tetragonal hafnium(IV) oxide, under uniaxial strain of +3% in the [100] direction by PBE (remark: without LO-TO splitting) -> highest zone-center phonon frequency 643 cm-1; vs experimental value: unstrained HfO2 (P21/c): highest zone-centre phonon = 773 cm⁻¹ (Raman scattering)
monoclinic LiAgFeTe2 (space group #12), under an applied pressure of 1.5 GPa by PBEsol (remark: not the ground state) -> density of states within about 0.2 eV of the Fermi level 0.925 states/eV per atom, spin polarisation near the Fermi level -68.23 %, largest spin moment on one atom 2.822 μB
orthorhombic SrNbO3 (space group #74), under an applied pressure of 5 GPa by PET-OMat-S (machine-learned potential) -> volume 13.2 Å³/atom; vs experimental value: SrNbO3 (Pnma) at ambient pressure: volume = 13.07 Å³/atom (diffraction)
cubic ordered Al0.75Ga0.25Sb (space group #215), under an applied pressure of 6 GPa by B3LYP -> calculated band gap 1.79 eV
PdHg2Zn (space group Pmm2), +3% biaxial strain in the (001) plane by PBE -> volume 18.9 Å³/atom
orthorhombic Mg2CdAsP (space group #25), under uniaxial strain of -1.2% in the [010] direction by PBEsol -> longest distance from As to its first shell of neighbours 2.774 Å, mean transverse strain 0.311 %
theta-tantalum(III) nitride (space group #187), under an applied pressure of 9 GPa by PET-OMat-S (machine-learned potential) -> volume 10.7 Å³/atom; vs experimental value: TaN (P-6m2) at ambient pressure: volume = 10.78 Å³/atom (diffraction)
hexagonal ordered Ta0.5Nb0.5Co2 (space group #187), (0001) plane strained biaxially by -2.4% by PBEsol (remark: doubtful) -> net magnetic moment 0.02 μB/atom
orthorhombic Pd3Cu (space group #65), (001) plane strained biaxially by +0.8% by MEAM (force field) -> volume 13.9 Å³/atom
triclinic Li2NiW2O8 (space group #2) by PBE -> lattice constant a 4.955 Å, lattice constant b 5.633 Å, lattice constant c 5.885 Å, density 6.851 g/cm³, mean distance to the nearest neighbour 1.893 Å, shortest distance from W to its first shell of neighbours 1.792 Å; vs experimental value: a = 4.903, b = 5.597, c = 5.836 Å (powder XRD, on the paper's own axes)
orthorhombic ordered In0.4Ga0.6P0.4As0.6 (space group #44), under an applied pressure of 1 GPa by PBEsol -> mean electron effective mass 0.04 m_e
merenskyite (palladium ditelluride), under an applied pressure of 3 GPa by PBEsol (remark: doubtful) -> mean Fermi velocity 6.645 10⁵ m/s
orthorhombic ZrTi2VSi4 (space group #25) by PBEsol (remark: without LO-TO splitting) -> highest zone-center phonon frequency 419 cm-1
orthorhombic Pb2HfSnO6 (space group #25) by SevenNet-l3i5 (machine-learned potential) -> lowest optical phonon at the zone centre (negative if imaginary) -55.15 cm⁻¹
In2AlGaO6 (space group R3) by PBE -> lattice constant a 5.290 Å, lattice constant c 13.94 Å, density 6.226 g/cm³, mean distance to the nearest neighbour 1.996 Å, shortest distance from In to its first shell of neighbours 2.103 Å, longest distance from In to its first shell of neighbours 2.312 Å
RuIrNi2Si8 (space group P4/mmm) by PBE -> density of states within about 0.4 eV of the Fermi level 0.288 states/eV per atom